DFT results

We ran optB88-vdW on LiZn2ScSe4 [I-42m] (at the lattice parameters of LiZn2GaSe4) and found that its theoretical band gap is 2.1 eV.

We ran PBEsol on CoGeSTe [Cm] and found that its theoretical band gap is 0.0 eV.

In the lab, SiO2 (amorphous, fused silica) shows a band gap of 9.0 eV (298 K). When SiO2 [I-42d] is calculated with HSE06, the theoretical band gap is 7.6 eV.

We ran HSE06 on GeSi2 [P-3m1] (at 0.5 gigapascals) and found that its theoretical band gap is 1.1 eV.

We ran GFN1-xTB (tight binding) on SnGe3Si6 [Imm2] (remark: doubtful: the gap is so narrow that the bands may be crossed or inverted) and found that its theoretical band gap is 0.1 eV.

We ran HSEsol on In2Ga2NSb3 [P3m1] and found that its theoretical band gap is 0.0 eV.

When MgAg2SnS4 [I-42m] is calculated with vdW-DF2, the theoretical band gap is 0.2 eV.

We ran revTPSS on Sc2GeTe [R3m] and found that its theoretical band gap is 0.0 eV.

We ran rVV10 on Hf4S2Se5Te [P3m1] and found that its theoretical band gap is 0.0 eV.

When Pb2MgSSe2 [Imm2] (uniaxial strain ε = +1.5% along [100]) is calculated with TM, the theoretical band gap is 0.6 eV.

We ran HSE06 on Na2MgHgF6 [R3] and found that its theoretical band gap is 5.0 eV.

Experiment gives unstrained Nb3Rh (Pm-3n) a band gap of 0 eV (a metal, no gap). We ran HSE06 on A15 Nb3Rh (+1% uniaxial deformation along [110], cell otherwise fixed) and found that its theoretical band gap is 0.0 eV.